| compound | symmetry | method | remark | result | experiment |
|---|---|---|---|---|---|
| hcp zinc | - | r²SCAN0 | - | volume per atom 14.8 Å3/atom | volume 15.21 Å³/atom (diffraction) |
| Ba3ThSe7 | Imm2 | HSEsol | - | a-axis length 5.774 Å; cell parameter along the b axis 12.394 Å; cell parameter along the c axis 9.473 Å | - |
| zinc-blende indium(III) antimonide | - | B3LYP | - | elastic stiffness coefficient c33 57.7 GPa; elastic stiffness coefficient c44 29.0 GPa; elastic stiffness coefficient c66 29.0 GPa | C44 30.2 GPa (ZnS type, single crystal, adiabatic) |
| Na2ZnGe2S6 | Cc | RPBE | it relaxed far from the starting structure | calculated E_gap 2.22 eV | band gap 3.25 eV |
| inverse Heusler Fe2CoSi | - | HSE06 | in its own antiferromagnetic order | net magnetization 0.00 μ_B/atom | saturation moment per atom 1.248 μB (inverse Heusler Xa (Hg2CuTi type)) |
| n = 2 Ruddlesden–Popper Sr3Ti2O7 | - | HSEsol | - | heat of formation -3.33 eV per atom | - |
| bertrandite Be4Si2O7(OH)2 | - | revTPSS | - | isotropic shear modulus 72.9 GPa; E (polycrystalline average) 159 GPa; isotropic transverse contraction ratio 0.0921; elastic stiffness coefficient c11 209 GPa; elastic stiffness coefficient c12 2.7 GPa; elastic stiffness coefficient c13 19.1 GPa | - |
| cubic Laves phase SmRh2 | - | MS2 | - | a-axis length 7.503 Å | a = 7.537 Å (powder X-ray diffraction at room temperature) |
| trigonal antimony triiodide | - | BEEF-vdW, with its ensemble's spread | - | heat of formation -0.36 eV per atom | formation enthalpy -23 kcal/mol, or -0.249 eV/atom (BiI3 type, 298 K) |
| MnNi | P4/mmm | r²SCAN+rVV10 | - | energy required to separate the solid into free neutral atoms 4.48 eV per atom | - |
| 2D layered perovskite cesium antimony iodide | - | r²SCANh | - | calculated direct band gap 2.07 eV | - |
| Be2SiO4 (beryllium silicate) | R-3 | revPBE | - | a-axis length 12.653 Å; cell parameter along the c axis 8.369 Å | a = 12.472, c = 8.252 Å (phenacite) |